Simulation summary

According to PBEsol+SOC, the magnesium vanadium oxide MgVO3 (space group Cmcm) ((010) biaxial strain, ε = -3%) has a largest spin moment on one atom of 0.989 μB and a largest orbital moment on one atom, in size of 0.023 μB. At the DFT (LDA) level, the lithium neptunium sulfide Li3NpS4 (space group C2/c) shows a largest spin moment on one atom of 2.377 μB. At the SCAN+rVV10 level, the cadmium vanadium oxide Cd2V3O8 (space group C2/m) shows a largest spin moment on one atom of 1.015 μB. According to DFT-HSE06, Cr2S2ClI (space group Pmm2) has a largest spin moment on one atom of 3.069 μB. According to optB86b-vdW, the rubidium manganese iodide Rb2MnI6 (space group Fm-3m) has a largest spin moment on one atom of 3.284 μB. At the DFT-HSE06 level, VPtS3Se (space group Pm) (in the unit cell of SnPtS3Se) shows a largest spin moment on one atom of 1.742 μB. At the DFT-HSE06 level, GdCuSTe (space group R-3m) (uniaxial strain ε = -1% along [0001]) shows a largest spin moment on one atom of 6.870 μB. According to GAM, the neptunium hydride NpH3 (space group P-3m1) ((0001) biaxial strain, ε = +2.4%) has a largest spin moment on one atom of 3.770 μB. At the rSCAN level, the aluminum iron oxide AlFeO3 (space group R-3c) shows a largest spin moment on one atom of 4.192 μB. At the DFT-HSE06 level, the calcium ruthenium oxide Ca2RuO4 (space group Cmce) (under an applied pressure of 8 GPa) shows a largest spin moment on one atom of 1.501 μB. Measurements on Ca2RuO4 (Pbca) find an ordered moment of 1.3 μB (for Ru, by neutron diffraction, on a powder). According to PBEsol+U+D3(BJ)-ATM, the gadolinium fluoride GdF3 (space group P6_3/mmc) has a largest spin moment on one atom of 6.857 μB. According to LDA+U, C18H19Cl2FeN6O3S2 (space group Cc) has a largest spin moment on one atom of 4.154 μB. At the DFT-r2SCAN level, intermetallic TaMnRhPt (space group Pmmm) (parallel magnetic moments) shows a largest spin moment on one atom of 3.445 μB. At the DFT-HSE06 level, the rubidium samarium oxide RbSmO2 (space group R-3m) (uniaxial strain ε = +1.5% along [0001]) shows a largest spin moment on one atom of 5.004 μB. According to DFT-HSE06, Ca2MnSe3 (space group Cmcm) (spins ferromagnetic) has a largest spin moment on one atom of 4.399 μB. At the DFT-PBEsol level, VI3 (space group C2/m) shows a largest spin moment on one atom of 1.915 μB. According to DFT-PBEsol, BaFeSbO6 (space group P312) (in the unit cell of BaRuSbO6) has a largest spin moment on one atom of 2.302 μB and a median energy of the optical transitions of 3.298 eV. At the DFT-PBEsol level, the silver holmium oxide AgHoO2 (space group R-3m) (in the unit cell of NaHoO2) shows a largest spin moment on one atom of 3.822 μB. According to BLYP, the manganese cobalt fluoride MnCoF6 (space group R-3) (remark: not the ground state) has a largest spin moment on one atom of 2.690 μB. According to r2SCAN+SOC, the cesium sodium iron iodide Cs2NaFeI6 (space group P-3m1) has a largest spin moment on one atom of 3.812 μB and a largest orbital moment on one atom, in size of 0.097 μB. According to DFT-PBEsol, the magnesium vanadium zirconium oxide MgV2ZrO6 (space group R3) (ferromagnetic order) has a largest spin moment on one atom of 1.799 μB. According to DFT-HSE06, the potassium iron selenide KFeSe3 (space group R-3m) has a largest spin moment on one atom of 2.209 μB. According to DSH, the barium uranium nickel oxide Ba2UNiO6 (space group Fm-3m) has a largest spin moment on one atom of 1.809 μB. According to DFT-PBEsol, the cadmium gadolinium oxide CdGd3O (space group R-3m) has a largest spin moment on one atom of 6.947 μB. According to HSEsol, the bismuth ruthenium aluminum oxide Bi2RuAlO6 (space group R-3) ((0001) biaxial strain, ε = +1.5%) has a largest spin moment on one atom of 0.771 μB. According to optB86b-vdW+U, Ce2O2S (space group P-3m1) has a largest spin moment on one atom of 0.975 μB. According to DFT-r2SCAN, CsKMnCl4Br2 (space group I-4m2) has a largest spin moment on one atom of 3.137 μB. According to HSE06+D3(BJ), the tungsten vanadium selenide W3VSe8 (space group P-6m2) ((10-10) biaxial strain, ε = +1.6%) has a largest spin moment on one atom of 1.288 μB. At the HSE06+D3(BJ) level, the copper fluoride CuF3 (space group C2/m) shows a largest spin moment on one atom of 1.185 μB. According to TASK, the vanadium cadmium iodide VCdI4 (space group C2/m) has a largest spin moment on one atom of 2.826 μB. According to PBE+U, the lithium iron gallium fluoride Li2FeGaF7 (space group Imma) has a largest spin moment on one atom of 3.780 μB. At the HISS level, the barium gallium iron oxide Ba2GaFe3O8 (space group P3) (remark: not the ground state) shows a largest spin moment on one atom of 4.023 μB.